a learned potential, on a structure that the potential relaxed and DFT didn't gives BaIr₂Be₂ in I4/mmm a volume after relaxation with a machine-learning interatomic potential instead of DFT of 18.68 Å3/atom, a MLIP formation energy (MLIP-relaxed structure, no DFT relaxation) of -0.336 eV per atom and a ML-potential decomposition energy (negative if stable, structure relaxed by the potential and not by DFT) of 120 meV atom⁻¹. r²SCAN predicts that CuSc₃O₆ in R3 has a ρ_calc of 4.39 g/cc, an E_hull (compound itself excluded from the hull) of 98 meV atom⁻¹ and a cohesive energy of 6.25 eV per atom. r2SCAN+rVV10 predicts that Li₂SiTeO₆ in R3 has a ρ_calc of 4.55 g/cc, an E_hull (compound itself excluded from the hull) of 23 meV atom⁻¹ and a cohesive energy of 4.87 eV per atom. r2SCAN+U predicts that HgMnTe3O12 in P2 has a rigidity modulus of 24 GPa and an E-modulus of 66 GPa. r²SCAN predicts that Er3Ru2GaGe2 in Cmcm has a bulk modulus B_0 of 107 GPa. r²SCAN gives Ni₃Cr₂Te₄ in P4₂/m a rigidity modulus of 19 GPa and an E-modulus of 52 GPa. HSE06 predicts that BN in P6₃/mmc has a calculated band gap of 5.2 eV. Measurements on BN (P63/mmc) find an optical gap of 5.9 eV (hexagonal (hBN), electron energy loss spectroscopy). r²SCAN predicts that Pt₅Cd₃ in P4/mmm has a bulk modulus B_0 of 183 GPa. HSE06 predicts that BaBeSi₂S₆ in I4/mcm has a calculated minimum direct band gap of 4.31 eV. the study of a defect (r2SCAN, against HSE06's band edges) gives H at an interstitial site (Hᵢ) in Sc₃O₄F in Cc an E_f(defect) at E_F = (E_V + E_C)/2 for the most favorable chemical potentials of 0.71 eV. r2SCAN+rVV10 predicts that Ag₂CdGeS₄ in Pna2₁ has a bulk modulus B_0 of 62 GPa. GW (G0W0 from r2SCAN) predicts that Li₂Zn₃Sn₂S₈ in P4̄ (start: r²SCAN) has a calculated band gap of 3.3 eV. r2SCAN+D4 gives SiTeSe in P2₁/c an E_form of -0.3 eV per atom. HSE06 gives Cu₃AsTe₄ in I4̄2m a calculated band gap of 0.0 eV. r2SCAN+rVV10 predicts that NaSbSe₂ in R3̄m has a ρ_calc of 4.95 g/cc and a cohesive energy of 3.06 eV per atom. When NaSbSe2 (β, NaCl type, high-temperature modification, Fm-3m) is measured, the density is 4.73 g/cm³ (X-ray density). PBEsol gives Pd₅Hg₂Sn in P4/mmm a volume of 16 Å3/atom. r2SCAN+D4 gives HfMo6S14Br6Cl6 in R-3m a bulk modulus B_0 of 21 GPa. r²SCAN gives Hf₃Mo₂Si₃ (101̄1) in P6₃/mcm an E_vac − E_F of 3.7 eV. HSE06 gives Mg₂₃ZnSb₄As₄N₈ in P4/mmm a calculated band gap of 1.6 eV. PBE0 gives δ-LiV2O5 in Cmcm a maximum magnetic moment on an individual atom of 0.67 μ_B and a saturation magnetisation μ_0M_s of 0.12 T. r2SCAN+U predicts that Ni3Mn3V4O16 in C2221 has a volume of 11 Å3/atom. r2SCAN+rVV10 predicts that Ba₃GeTe₅ in I4/mcm has a volume of 37 Å3/atom. r²SCAN predicts that LuNi in Pm3̄m has a spin polarization P of the electric current (P < 0 for minority spin) of 0.00 %, a lowest Drude plasma frequency in any crystal direction of 6.64 eV, a ħω_p (largest principal component) of 6.64 eV, a product of bulk resistivity and electron mean free path of 7.8 10⁻¹⁶ Ω m², a minimum ρλ over the transport axes of 7.8 10⁻¹⁶ Ω m² and a worst-axis ρλ product of 7.8 10⁻¹⁶ Ω m². r2SCAN+U gives the (121) surface of orthorhombic LuFeO3 in Pnma an ionisation energy of 6.2 eV. r2SCAN+rVV10 gives GaOCl (010) in Pca2₁ an ionisation energy of 8.4 eV. r²SCAN predicts that Ca₄Ta₂O₉ in P3̄c1 has a ρ_calc of 5.49 g/cc, an E_hull (compound itself excluded from the hull) of 16 meV atom⁻¹ and a cohesive energy of 6.63 eV per atom. r²SCAN predicts that Sc₂RuTe₂ in I4̄2d has a volume of 23 Å3/atom. G0W0 from r2SCAN predicts that SrNdGaO4 in Aem2 (start: r²SCAN) (remark: 4f levels left out) has a minimum direct band gap E_g (G0W0 on r2SCAN) of 5.94 eV and an energy of the minimum direct gap above E_g in r²SCAN-based G₀W₀ of 0.10 eV. r2SCAN+rVV10 gives chalcopyrite CuAlTe₂ a rigidity modulus of 27 GPa and an E-modulus of 70 GPa. r²SCAN predicts that Zr₄W₃Re₅ (100) in Amm2 has a surface energy γ of 3.0 J/m2. r²SCAN gives Sc₂TeS₂ in Fdd2 (remark: another defect is cheaper) a lowest antisite pair formation energy of 6.41 eV. HSE06 gives Ga2GeO5 in P-1 a calculated band gap of 4.6 eV.